Computed values

VFeP2S6 (C2), external pressure of 2 GPa; r2SCAN; net spin moment 0.10 Bohr magnetons per atom
PdBr2 (C2/c), +3.6% shear strain between [001] and [010]; LDA; harmonic mean of the directional hole effective masses 1.355 m_e; strain-induced change in total energy 0.496 meV/atom; stress in shear 0.176 GPa
ordered BaHfSe1.5Te1.5 (P-6m2), external pressure of 2 GPa; LDA; atomic volume 28.2 Å3/atom
BC2N (Pmm2), -1.5% biaxial strain in the (100) plane; PBE; largest C–ligand distance in the first coordination shell 1.568 angstrom; (100) out-of-plane strain 0.272 %
LuSbPNF2 (Pm), +2.4% isotropic strain within the (010) plane; PBE; strain-induced change in total energy 7.823 meV/atom; average in-plane stress (σxx + σyy)/2 (tensile > 0) 2.950 GPa
Fe (Fm-3m); MACE-MPA-0 (machine-learned potential); Hill-averaged shear modulus GH 75.69 GPa; polycrystalline Young's modulus (Hill) 162.8 GPa; C11 114.3 GPa; C12 38.62 GPa; C44 120.1 GPa; VRH Poisson's ratio 0.075 [expt.: Fe (Im-3m): shear modulus 81 GPa (industrial pure iron), Poisson's ratio 0.29 (polycrystal, 295 K); Fe (bcc): Young's modulus 205 GPa (polycrystal, randomly oriented grains)]
lead titanium oxide, two-dimensional crystal; HSE06; calculated direct gap Eg,dir 4.532 eV
ScTaO4 (P-4m2); GW (G₀W₀@PBE); calculated VBM–CBM gap 3.83 eV
LiVF5 (C2/c); r2SCAN; net spin moment 0.14 Bohr magnetons per atom
hexagonal pentamolybdenum trisilicide, -3% strain applied along the [0001] axis; MACE-MPA-0 (machine-learned potential); strain-induced change in total energy 14.69 meV/atom; uniaxial tensile stress (negative in compression) -11.43 GPa
TaV4Mo (F-43m); PET-OMAD-S (machine-learned potential); bulk elastic modulus 194 GPa
W5Mo (Cmmm), -3% uniaxial strain along [100]; PBE (remark: doubtful: the k-mesh, or the interpolation on it, may be too coarse); N(E) within ~0.2 eV of EF 0.517 states/eV per atom